DFT results

Task: estimate the GW (G0W0 from PBE) result for rutile SnO2 (space group P42/mnm).
Answer: theoretical band gap 2.40 eV
Experiment gives it a band gap of 3.7 eV (rutile, 0 K).

Task: estimate the GFN1-xTB (tight binding) result for Al1 B3 N4 (space group P-4m2) (-1.5% isotropic strain within the (110) plane).
Answer: theoretical band gap 2.41 eV

Task: estimate the SCAN result for Nb3 O8 Ti1 (space group Immm) (under an applied pressure of 4 GPa).
Answer: theoretical band gap 0.00 eV

Q: What does HSE06@PBE give for O4 Pb1 Si1 (space group Pmn2_1)?
A: The theoretical band gap is 1.23 eV.

Task: estimate the HSE06@PBE result for Cd1 O3 Sn1 (space group C2/m) (-3% isotropic strain within the (001) plane).
Answer: theoretical band gap 2.06 eV
Experiment gives unstrained Cd1 O3 Sn1 (Pnma) a band gap of 3.0 eV (powder).

Task: estimate the PBEsol result for C1 In1 Ti2 (space group P6_3/mmc) (-0.75% isotropic strain within the (11-20) plane).
Answer: theoretical band gap 0.00 eV
In the lab, unstrained C1 In1 Ti2 (P63/mmc) shows a band gap of 0 eV (a metal, no gap).

Q: What does r2SCAN give for C54 TiGe2 ((001) in-plane biaxial strain of -2.25%, no out-of-plane cell relaxation)?
A: The theoretical band gap is 0.00 eV.
Experimentally, unstrained TiGe2 (Fddd) has a band gap of 0 eV (metallic, no gap).

Task: estimate the PBEsol result for Ga1 Si1 Zn2 (space group Fm-3m) (under an applied pressure of 8 GPa).
Answer: theoretical band gap 0.00 eV

Task: estimate the GW (G0W0 from PBE) result for N2 O1 Ti2 (space group Cmc2_1) (under +3.6% shear between [100] and [001]).
Answer: theoretical band gap 3.41 eV

Task: estimate the GW (G0W0 from PBEsol) result for Hf2 S7 Se1 Sn2 (space group P1) (+1.5% isotropic strain within the (001) plane) (remark: doubtful: the step to a band edge, which was taken from another method's bands, may not hold here).
Answer: theoretical band gap 0.49 eV

Q: What does HSE03 give for SrHfO3 (space group Imma)?
A: The theoretical band gap is 5.33 eV.
In the lab, SrHfO3 (cubic perovskite, Pm-3m) shows a band gap of 6.1 eV.

Task: estimate the PBEsol result for GeSi2N4 (space group P21/m) (-0.5% biaxial strain in the (100) plane).
Answer: theoretical band gap 3.54 eV

Q: What does PBEsol give for CsNbWO6 (space group Imma)?
A: The theoretical band gap is 2.80 eV.
In experiments on CsNbWO6 (alloy, Fd-3m), the band gap is 3.5 eV (diffuse reflectance).

Task: estimate the PBE result for a two-dimensional (2D) nanosheet of Nb1 Te2 (in the VTe2 lattice).
Answer: theoretical band gap 0.00 eV

Q: What does HSE06 give for Co1 H2 O2 (space group P-3m1)?
A: The theoretical band gap is 0.00 eV.

Task: estimate the B3LYP result for Ba2 Nb1 O6 Sc1 (space group P4/mmm) (+1.6% isotropic strain within the (001) plane).
Answer: theoretical band gap 2.05 eV

Q: What does r2SCAN give for a two-dimensional (2D) nanosheet of Nb1 S1 Se1 (ε_biax = -1.5% in plane)?
A: The theoretical band gap is 0.00 eV.

Task: estimate the LDA result for Mo2 S5 Te3 W2 (space group Cm) (+0.75% isotropic strain within the (010) plane).
Answer: theoretical band gap 0.93 eV

Q: What does LDA give for CdCl2-type CoCl2 (-0.75% isotropic strain within the (0001) plane)?
A: The theoretical band gap is 0.00 eV.
Experiment gives unstrained CoCl2 (R-3m) an optical gap of 3.35 eV (single crystal, charge-transfer absorption edge).

Task: estimate the r2SCAN+rVV10 result for Al1 Pt3 (space group Pm-3m) (-1.6% isotropic strain within the (001) plane).
Answer: theoretical band gap 0.00 eV

Q: What does r2SCAN give for N3 O12 Rb1 Sn2 (space group R-3)?
A: The theoretical band gap is 3.26 eV.

Task: estimate the PBE0@PBE result for Bi1 O4 Se2 Y3 (space group Amm2) ((010) in-plane biaxial strain of +1%, no out-of-plane cell relaxation) (remark: doubtful: the k-points may have missed a band edge, or a crossing of bands).
Answer: theoretical band gap 3.26 eV

Task: estimate the LDA result for Mo4 S1 Se7 (space group P3m1) (-0.5% isotropic strain within the (0001) plane).
Answer: theoretical band gap 0.59 eV

Q: What does PBE give for La1 Nb1 O4 (space group P2/c)?
A: The theoretical band gap is 3.38 eV.
As measured, La1 Nb1 O4 (monoclinic fergusonite, C2/c) has a band gap of 4.35 eV (powder, UV-vis diffuse reflectance).